Calculated properties

Crystal; Space group; Case; Method; Remark; Result; experimental value
BiKSSe; R3m, No. 160; -; DFT-PBEsol; -; "lowest optical phonon at the zone centre (negative if imaginary) 72.76 cm⁻¹; mean electronic relative permittivity 8.586; long-wavelength refractive index (mean over directions) 2.930"; -
Ru2Si; Fm-3m, No. 225; under an applied pressure of 12 GPa; DFT-r2SCAN; without LO-TO splitting; highest zone-center phonon 435 cm⁻¹; -
BeTe2Zn; Pmn21, No. 31; -; DFT-r2SCAN; -; "mean electronic relative permittivity 7.368; long-wavelength refractive index (mean over directions) 2.715"; -
Cu3Au-type Pd3Sn; -; -; DFT-HSE06; -; volume 16 Å³ per atom; volume 15.61 Å³/atom (diffraction)
Al5Ti3; Fmm2, No. 42; -; EAM (force field); doubtful: it relaxed to a cell whose proportions differ from the given one's by over 8%; "shear modulus (Hill average) 18.11 GPa; Young's modulus (Hill average) 48.40 GPa; Poisson's ratio (Hill average) 0.336; longitudinal speed of sound in a polycrystal 4.693 km/s; transverse speed of sound in a polycrystal 2.331 km/s; elastic Debye temperature 300.9 K"; -
CoCu2; C2/m, No. 12; lattice parameters set to IrCu2 values; DFT-PBEsol; -; lowest optical phonon at the zone centre (negative if imaginary) 109.0 cm⁻¹; -
Cu4Pd; I4/m, No. 87; -; MEAM (force field); -; "elastic constant C44 79.08 GPa; Poisson's ratio (Hill average) 0.354; longitudinal speed of sound in a polycrystal 4.721 km/s; transverse speed of sound in a polycrystal 2.245 km/s; elastic Debye temperature 328.8 K"; -
MgPPd5; P4/mmm, No. 123; -; DFT-r2SCAN; -; calculated band gap 0.0 eV; -
Au2SnSSe2; Cmc21; on the lattice of Ag2SnSSe2; DFT-HSE06; -; calculated band gap 0.3 eV; -
15R-SiC; R3m; +1.6% biaxial strain in the (11-20) plane, other dimensions held; DFT-HSE06; -; "mean distance to the nearest neighbour 1.896 Å; shortest distance from Si to its first shell of neighbours 1.895 Å; longest distance from Si to its first shell of neighbours 1.918 Å"; -
Zr2BiSb; R3m; -0.75% uniaxial strain along [0001]; PET-MAD-S 1.6 (machine-learned potential); without LO-TO splitting; highest zone-center phonon 207 cm⁻¹; -
CaGeO5Zr; C2/c, No. 15; -0.8% isotropic strain within the (001) plane; DFT-r2SCAN; -; "lowest optical phonon at the zone centre (negative if imaginary) -43.57 cm⁻¹; mean electronic relative permittivity 3.626; long-wavelength refractive index (mean over directions) 1.904"; -